First-principles data

TaCrC2 (tantalum chromium carbide) (space group R-3m, no. 166) / SevenNet-l3i5 (machine-learned potential) (remark: without LO-TO splitting) / highest Γ-point phonon frequency: 617 cm^-1
MoCr2Sn6 intermetallic (space group C222, no. 21) / SevenNet-l3i5 (machine-learned potential) (remark: without LO-TO splitting) / highest Γ-point phonon frequency: 166 cm^-1
rock-salt HNi / DFT-r2SCAN (remark: without LO-TO splitting) / highest Γ-point phonon frequency: 543 cm^-1
hexagonal-diamond Ge (space group P6_3/mmc, no. 194), [1-100]–[0001] shear strain: +1.5% / Tersoff (force field) (remark: without LO-TO splitting) / highest Γ-point phonon frequency: 333 cm^-1 [experimental value: unstrained Ge (4-layer polytype, P63/mmc): highest zone-centre phonon = 299 cm⁻¹ (powder, Raman)]
CuAu-type In0.5Ga0.5As / DFT (LDA) (remark: without LO-TO splitting) / highest Γ-point phonon frequency: 248 cm^-1
Li2MgO6Si2 (space group R-3, no. 148) / MACE-MPA-0 (machine-learned potential) (remark: without LO-TO splitting) / highest Γ-point phonon frequency: 1017 cm^-1
Mg2O6SiTi (space group R3, no. 146), +2% uniaxial deformation along [0001] / rigid-ion Morse (force field) (remark: without LO-TO splitting) / highest Γ-point phonon frequency: 842 cm^-1
HgZnSSe (space group R3m) / DFT-r2SCAN (remark: without LO-TO splitting) / highest Γ-point phonon frequency: 271 cm^-1
ordered Mg0.5Zn0.5O (space group P3m1, no. 156), +0.8% uniaxial deformation along [0001] / DFT-PBE (remark: without LO-TO splitting) / highest Γ-point phonon frequency: 515 cm^-1
MgTiSe3 (magnesium titanium selenide) (space group P4mm, no. 99) / rev-vdW-DF2 (remark: without LO-TO splitting) / highest Γ-point phonon frequency: 401 cm^-1
Fe6PdSn4 intermetallic (space group R-3m, no. 166) / PET-OMat-S (machine-learned potential) (remark: without LO-TO splitting) / highest Γ-point phonon frequency: 243 cm^-1
Co7Ge7PtSi (space group Cm, no. 8) / MACE-MPA-0 (machine-learned potential) (remark: without LO-TO splitting) / highest Γ-point phonon frequency: 322 cm^-1
ordered GaTe0.5Se0.5 (space group R3m, no. 160), (0001)-plane biaxial strain: -1% / PBE+D3(BJ) (remark: without LO-TO splitting) / highest Γ-point phonon frequency: 292 cm^-1
SSeZr, isolated sheet / GFN1-xTB (tight binding) (remark: without LO-TO splitting) / highest Γ-point phonon frequency: 271 cm^-1
ordered SnSr0.5Ca0.5Zr2O6 (space group I4/mmm, no. 139) / MACE-MPA-0 (machine-learned potential) (remark: without LO-TO splitting) / highest Γ-point phonon frequency: 781 cm^-1
cubic O3SrTi (space group Pm-3m, no. 221), +1% uniaxial deformation along [001] / vdW-DF (remark: without LO-TO splitting) / highest Γ-point phonon frequency: 495 cm^-1 [experimental value: unstrained O3SrTi (cubic perovskite, Pm-3m): highest zone-centre phonon = 546.1 cm⁻¹ (single crystal, 300 K, FTIR reflectivity)]
Sc3Y2N5 (space group Immm) / MACE-MPA-0 (machine-learned potential) (remark: without LO-TO splitting) / highest Γ-point phonon frequency: 601 cm^-1
F2NbTe (space group P4/mmm, no. 123), (001)-plane biaxial strain: +1.2% / MACE-MPA-0 (machine-learned potential) (remark: without LO-TO splitting) / highest Γ-point phonon frequency: 367 cm^-1
GeSi4C7 (space group P-6) / GFN1-xTB (tight binding) (remark: doubtful: it relaxed to a cell whose proportions differ from the given one's by over 8%; without LO-TO splitting) / highest Γ-point phonon frequency: 1116 cm^-1
Na3PS4 (space group I-43m), +1.5% uniaxial strain along [111] / DFT-PBEsol (remark: without LO-TO splitting) / highest Γ-point phonon frequency: 515 cm^-1 [experimental value: unstrained Na3PS4 (P-421c): highest zone-centre phonon = 570 cm⁻¹ (powder, 100 K, Raman)]
AuGaAl (space group F-43m) / DFT-r2SCAN (remark: without LO-TO splitting) / highest Γ-point phonon frequency: 233 cm^-1
CoCuMo2 intermetallic (space group P4/mmm, no. 123) / SevenNet-0 (machine-learned potential) (remark: without LO-TO splitting) / highest Γ-point phonon frequency: 215 cm^-1
NbSe2 (niobium selenide) (space group P6_3/mmc, no. 194) / PBE+D3(BJ) (remark: without LO-TO splitting) / highest Γ-point phonon frequency: 312 cm^-1
BSc3Sn (space group Pm-3m, no. 221), +1% uniaxial deformation along [111] / DFT (LDA) (remark: without LO-TO splitting) / highest Γ-point phonon frequency: 481 cm^-1
ordered Hf0.5Zr1.5CN (space group Cm, no. 8) / PET-MAD-S 1.6 (machine-learned potential) (remark: without LO-TO splitting) / highest Γ-point phonon frequency: 606 cm^-1
rock-salt SrTe (space group Fm-3m), +0.8% biaxial strain in the (001) plane / DFT-PBE (remark: without LO-TO splitting) / highest Γ-point phonon frequency: 123 cm^-1
AuScSe2 (gold scandium selenide) (space group P3m1, no. 156) / DFT-PBE (remark: doubtful: it relaxed to a cell whose proportions differ from the given one's by over 8%; without LO-TO splitting) / highest Γ-point phonon frequency: 294 cm^-1
AgPd6AuSn4 (space group P-3m1) / DFT-PBE (remark: without LO-TO splitting) / highest Γ-point phonon frequency: 167 cm^-1
LiAuTe (lithium gold telluride) (space group P6_3/mmc, no. 194) / PBE+D3(BJ) (remark: doubtful: it relaxed to a cell whose proportions differ from the given one's by over 8%; without LO-TO splitting) / highest Γ-point phonon frequency: 280 cm^-1
ordered Cd0.5Zn0.5O (space group Pmc2_1, no. 26), (010)-plane biaxial strain: +1.5% / PBE+D3(BJ) (remark: without LO-TO splitting) / highest Γ-point phonon frequency: 530 cm^-1
ordered In0.75Ga0.25P0.25Sb0.5As0.25 (space group Pmm2, no. 25), -3% uniaxial deformation along [001] / PET-OMat-S (machine-learned potential) (remark: without LO-TO splitting) / highest Γ-point phonon frequency: 288 cm^-1
ordered W0.5Mo0.5S1.5Te0.5 (space group P3m1, no. 156), (0001)-plane biaxial strain: -1.5% / PBE+D3(BJ) (remark: without LO-TO splitting) / highest Γ-point phonon frequency: 459 cm^-1